## CNi3Zn in Pm-3m
PBE results
crystal density: 7.85 g/cm^3
formation energy ΔE_cp relative to the most competing phases: 43 meV/atom
energy of cohesion: 4.71 eV/atom
Fermi-level density of states: 0.98 per eV per atom

## iron(II) iodide (FeI2) in Pnnm
r2SCAN results
crystal density: 5.52 g/cm^3
energy of cohesion: 2.67 eV/atom
experiment: FeI2 (P-3m1): cohesive energy = 2.47 eV per atom (heats of formation); FeI2 (hexagonal, P-3m1): density = 5315 kg/m³ (298 K)

## Sr(IO3)2 in C2/c
r2SCAN results
net magnetic moment μ: 0.00 Bohr magnetons per atom

## CK4O3Te2 in Pmmn
r2SCAN results
formation enthalpy: -1.45 eV/atom

## Hf3Te2S2Br4 in P2/m
r2SCAN+rVV10 results
formation enthalpy: -1.44 eV/atom

## TlCuW2O8 in P2
r2SCAN results
crystal density: 8.72 g/cm^3
energy of cohesion: 5.47 eV/atom

## BaH3Na in I4/mcm
r2SCAN results
crystal density: 3.45 g/cm^3
formation energy ΔE_cp relative to the most competing phases: 25 meV/atom
energy of cohesion: 2.50 eV/atom

## Ag2LiO4V in I-4
r2SCAN results
average volume per atom: 13.1 Å3/atom

## Cl10Cu3Mn2 in C2/m
r2SCAN results
maximum local magnetic moment: 4.17 μ_B
magnetisation μ_0M: 0.26 T
absolute value of the spin polarization at E_F: 100 %

## Cl4CoFe in Imma
r2SCAN+U results
crystal density: 3.22 g/cm^3
formation energy ΔE_cp relative to the most competing phases: 8 meV/atom

## Na2O6RuSb in R-3
r2SCAN results
maximum local magnetic moment: 1.41 μ_B
magnetisation μ_0M: 0.00 T
E(lowest non-FM order) − E(FM): -227 meV per magnetic atom

## Hf5Ir13Cu2 in P4/mmm
PBE results
average volume per atom: 15.5 Å3/atom

## Cs2F6GaNa in I-4
r2SCAN results
net magnetic moment μ: 0.00 Bohr magnetons per atom

## caesium tetrafluoroborate (CsBF4) in P63mc
HSE06 results
formation enthalpy: -3.14 eV/atom
experiment: CsBF4 (Pnma): formation enthalpy = -1888 kJ/mol (298.15 K, National Bureau of Standards critical evaluation of thermochemical measurements)

## BeFeF5 in C2/c
r2SCAN+U results
formation enthalpy: -2.99 eV/atom

## Ir3Si5U2 in Ibam
r2SCAN results
net magnetic moment μ: 0.00 Bohr magnetons per atom

## Fe2HNi2 in P4/mmm
PBE results
maximum local magnetic moment: 2.85 μ_B
magnetisation μ_0M: 1.55 T
absolute value of the spin polarization at E_F: 52 %
E(lowest non-FM order) − E(FM): 52 meV per magnetic atom

## BeO4Y2 in Pnma
r2SCAN results
net magnetic moment μ: 0.00 Bohr magnetons per atom

## Fe2OS2Sr in Pmmn
r2SCAN results
transport spin polarization for the optimal current direction: 0.0 %
maximum altermagnetic splitting ΔE_max: 0.00 eV
average altermagnetic spin splitting: 0.000 eV
energy of the lowest non-altermagnetic order relative to the lowest altermagnetic order: -8.6 meV per magnetic atom

## Br2Ca4ClIn in Cmmm
r2SCAN+rVV10 results
formation enthalpy: -1.36 eV/atom

## Cs3Lu5Sb6 in F222
r2SCAN+rVV10 results
crystal density: 5.73 g/cm^3
formation energy ΔE_cp relative to the most competing phases: 235 meV/atom
energy of cohesion: 3.81 eV/atom

## SnO2 in Cmmm
HSE06 results
net magnetic moment μ: 0.00 Bohr magnetons per atom

## AgLaO2 in R-3m
an optimally tuned hybrid (PBE-based) results
tuned percentage of short-range HF exchange: 22.3 %
quadratic spread of the Wannier function used to tune the functional: 1.44 Å²

## RbMn2AsTe in I4mm
r2SCAN results
maximum altermagnetic splitting ΔE_max: 0.80 eV
average altermagnetic spin splitting: 0.318 eV
energy of the lowest non-altermagnetic order relative to the lowest altermagnetic order: 2.1 meV per magnetic atom

## cotunnite-type zirconium dioxide
r2SCAN results
bulk modulus B: 240 GPa
experiment: bulk modulus = 332 GPa (cotunnite)

## Cs2Se4W in I41/a
HSE06 results
calculated band gap: 2.83 eV

## B2Cu2S3 in C2/m
PBE results
calculated minimum direct band gap: 2.19 eV

## cesium aluminum molybdate (CsAlMo2O8) in P-3m1
PBE results
modulus of rigidity: 18 GPa
E: 44 GPa

## cesium selenite (Cs2SeO3) in Pnma
r2SCAN results
net magnetic moment μ: 0.00 Bohr magnetons per atom

## NaAgBi2Te4 in Imma
HSE06 results
calculated band gap: 0.49 eV

## filled skutterudite CeFe4P12
r2SCAN results
calculated minimum direct band gap: 0.60 eV
experiment: band gap = 0.15 eV (optical spectroscopy)

## As2LiSn2 in R-3m
rev-vdW-DF2 results
interlayer sliding barrier: 16.24 meV/Å^2
interlayer sliding barrier (at the harder gap if there are two): 16.24 meV/Å^2